DFT results

antifluorite potassium hexabromorhenate(IV) [#225] | HSE06+D3 | net magnetic moment μ 0.0 μB per atom
VAu4 [#87] | DFT (PBE) | bulk modulus B 140 GPa
wurtzite magnesium telluride | HSE06 with spin-orbit coupling | ΔEg (smallest vertical gap minus band gap, HSE06 with SOC) 0.00 eV | HSE06 energy gap without minus with spin-orbit interaction 0.27 eV
Rb2PaF7 [#15] | r2SCAN+rVV10 | net magnetic moment μ 0.0 μB per atom
Bi4GeTe7 [P-3m1] | hybrid DFT (HSE06) | calculated smallest direct gap 0.80 eV; vs observed: band gap 0.22 eV (0 K, intrinsic conductivity against temperature)
tellurium dioxide [#14] | DD-r2SCANH with spin-orbit coupling | calculated energy band gap 4.2 eV; vs observed: TeO2 (α, P41212): optical gap 3.75 eV
CoOsSb4 [C2/m] | DFT (r2SCAN) | volumetric mass density 9.76 g/cm^3 | decomposition energy (negative if stable) 49 meV/atom | energy of cohesion 3.90 eV per atom | Fermi-level density of states 0.076 per eV per atom
perovskite RbMnF3 [Pm-3m] | DFT (r2SCAN) | r2SCAN saturation magnetization μ_0M_s 0.00 T